First-principles data

With DFT (LDA), we obtain for Te (tellurium) (Pm-3m, no. 221) a cell volume per atom of 30.7 Å^3/atom. In experiments on Te (P3121), the volume is 34.00 Å³/atom (diffraction).

With DFT-PBEsol, we obtain for TiCrCN (R3m, no. 160) (remark: not the ground state) a cell volume per atom of 9.0 Å^3/atom.